Calculated properties

According to r²SCAN, the beryllium magnesium cadmium telluride BeMgCd2Te4 (space group P-42m) has an electron band mass of 0.15 m_e.
According to HSE06, intermetallic Hf4PtAg (space group P4/mmm) has a calculated energy gap of 0.0 eV.
At the LDA+SOC level, intermetallic Ti4WNi3 (space group P4/mmm) shows a density of states N(E) averaged over approximately E_F ± 0.2 eV of 1.285 states/eV per atom.
According to LDA, SiGe4C (space group P3m1) has a volume of 19 Å3/atom.
According to PET-MAD-S 1.6 (machine-learned potential), the silver zinc aluminum sulfide AgZn2AlS4 (space group I-42m) has a B_0 of 70 GPa.
At the PBEsol level, the magnesium yttrium iridium silicide Mg3Y3IrSi2 (space group P-62m) shows a B_0 of 82 GPa.
At the sX-LDA level, intermetallic MgHf2Zr (space group P4mm) shows a density of states N(E) averaged over approximately E_F ± 0.2 eV of 0.852 states/eV per atom and a mean carrier speed at the Fermi energy of 3.414 10⁵ m/s.
According to SOGGA11, K2TeBr4I2 (space group I4/m) (on the lattice of Rb2TeBr4I2) has an average ε_∞ of 2.789, a mean long-wavelength refractive index of 1.670 and an optical anisotropy Δn (n_e − n_o) of 0.109.
At the r²SCAN level, CaCd2ZnO4 (space group Imma) shows a volume of 12 Å3/atom.
According to PBEsol+D3(BJ), LiICl2 (space group P6_3/mmc) has a calculated energy gap of 0.5 eV.
At the MACE-MPA-0 (machine-learned potential) level, intermetallic CoGa2 (space group P4/mmm) (-1% biaxial strain in the (110) plane) shows a volume of 15 Å3/atom.
According to r²SCAN+rVV10, BaCdIn3 (space group I4mm) has a volume of 29 Å3/atom.
According to LDA, normal spinel magnesium aluminate (+1.2% uniaxial strain along [111]) has a strain energy per atom of 1.525 meV per atom and a uniaxial tensile stress (negative in compression) of 4.352 GPa.
According to SOGGA, ZrTaGe2Si2 (space group C2/m) has a density of states N(E) averaged over approximately E_F ± 0.2 eV of 0.494 states/eV per atom.
At the PET-OMat-S (machine-learned potential) level, chalcopyrite silver aluminum sulfide (-1.2% biaxial strain in the (110) plane) (remark: without LO-TO splitting) shows a highest optical phonon frequency at Γ of 428 cm⁻¹.
At the optB86b-vdW level, the titanium molybdenum carbide Ti2Mo2C3 (space group C2/m) shows a density of states N(E) averaged over approximately E_F ± 0.2 eV of 0.384 states/eV per atom.
At the rVV10 level, MoW2S5Se (space group Cm) (remark: doubtful) shows an electron band mass of 0.67 m_e.
At the MS1 level, B2 RuV shows a formation energy per atom of -0.3 eV per atom.
According to HSE06, Ga2AlP2As (space group P-3m1) (at 3 GPa) has a volume of 17 Å3/atom.
According to mBEEF, L12 Ni3Fe (space group Pm-3m) has a volume of 11 Å3/atom. Experiment gives it a volume of 11.14 Å³/atom (diffraction).
At the PET-OMat-S+D3(BJ) (machine-learned potential) level, Sn2ZrS3Se3 (space group P3m1) (+1% biaxial strain in the (0001) plane) shows a strain energy per atom of 1.946 meV per atom and an average of the two in-plane principal stresses (tension taken as positive) of 1.259 GPa.
At the r²SCAN level, intermetallic WMo2Ni (space group I4/mmm) shows a volume of 15 Å3/atom.
At the r²SCAN level, intermetallic Ti3Co2Ni3 (space group P-62m) shows a ρ of 7.245 g/cc, a mean nearest-neighbour distance of 2.426 angstrom, a length of lattice vector a of 6.339 angstrom, a cell parameter along the c axis of 2.882 angstrom and a Ni-site bond length averaged over the 12 nearest neighbours of 2.655 angstrom.
According to PBEsol, Sr4AsBiO (space group I4mm) has an electron band mass of 0.22 m_e.
According to PET-MAD-S 1.6 (machine-learned potential), YCu3Si2 (space group Cmmm) has a VRH shear modulus G of 63.97 GPa, a Young's modulus (Voigt–Reuss–Hill average) of 164.0 GPa, a Poisson's ratio ν_H in the Hill approximation of 0.282, an aggregate compressional wave velocity V_P of 5.750 km/s, an isotropic aggregate V_S of 3.168 km/s and a Debye temperature from elastic constants of 430.3 K.
According to HSE06, intermetallic Ag5Al (space group P4/mmm) (+0.75% uniaxial strain along [100]) has a density of states N(E) averaged over approximately E_F ± 0.2 eV of 0.245 states/eV per atom, a strain energy per atom of 0.345 meV per atom and a uniaxial tensile stress (negative in compression) of 0.881 GPa.
At the PBEsol level, YScCd (space group I4mm) shows a volume of 25 Å3/atom.
At the HSE06 level, CaAu2Al (space group P63/mmc) (remark: without LO-TO splitting) shows a highest optical phonon frequency at Γ of 261 cm⁻¹.
At the PET-MAD-S 1.6 (machine-learned potential) level, the lanthanum thallium sulfide LaTlS2 (space group R-3m) shows a formation energy per atom of -1.8 eV per atom.
At the PET-MAD-S 1.6 (machine-learned potential) level, Nb5Pb3 (space group Cmmm) shows a B_0 of 131 GPa.
According to PBEsol, intermetallic LaPtPdAu (space group Pmmm) has a lowest q = 0 optical phonon frequency ν_opt (minus sign if imaginary) of 83.81 cm⁻¹, a λ_ep of 0.158 and an electron MFP at 300 K of 28.77 nm.
According to optB88-vdW, Ga2PSb (space group P3m1) (+1% uniaxial strain along [1-100]) has a density of states N(E) averaged over approximately E_F ± 0.2 eV of 0.042 states/eV per atom.